According to PET-MAD-S 1.6 (machine-learned potential), C54 TiGe2 (space group Fddd) ([010] axis strained uniaxially by -3%) has an atomic volume of 15.5 Å^3/atom. When unstrained TiGe2 (Fddd) is measured, the volume is 15.97 Å³/atom (diffraction).